Calculated properties

ordered AlP0.25As0.375Sb0.375 (P3m1), +2.4% uniaxial strain along [0001] by PET-MAD-S 1.6 (machine-learned potential) => average volume per atom 25.0 A^3/atom
Zr2Ni3Ge2Si2 (Cmce) by PBE => ΔHf -0.67 eV/atom
Co (Fm-3m) by RPBE => c12 152.0 GPa, c44 131.4 GPa, largest local magnetic moment (spin contribution) 1.683 Bohr magnetons, Hill-averaged Poisson ratio 0.289, speed of sound (longitudinal, polycrystalline) 5.957 km s⁻¹, shear sound speed (polycrystalline) 3.242 km s⁻¹ [measured: C12 = 160 GPa (298 K), C44 = 92 GPa (298 K), Poisson's ratio = 0.337 (β (fcc), 298 K); Co (P63/mmc): longitudinal speed of sound = 5.73 km/s (polycrystal), transverse speed of sound = 3000 m/s; Co (cubic close-packed (fcc), nanocrystalline, Fm-3m): ordered moment = 1.8 μB (film, 21.6 nm, for Co, 300 K, SQUID magnetometry)]
lanthanum disilicide (P4332) by PET-OMat-S (machine-learned potential) (remark: doubtful: the cell is unstable against strain in DFT) => c11 31.16 GPa, c12 97.64 GPa, c44 27.30 GPa
Sc3InAl2N6 (C2), -3% uniaxial strain along [001] by r2SCAN+rVV10 => electron effective mass 0.48 m0
ZrVN2 (P-6m2) by MS2 (remark: doubtful: it includes the strain energy of another functional's geometry) => ΔHf -1.32 eV/atom
RuZrMo4N6 (P3m1) by PBEsol => DOS within ~0.4 eV of EF 0.549 states/eV per atom
Sr2OI2 (Cmmm) by revPBE => electron effective mass 0.67 m0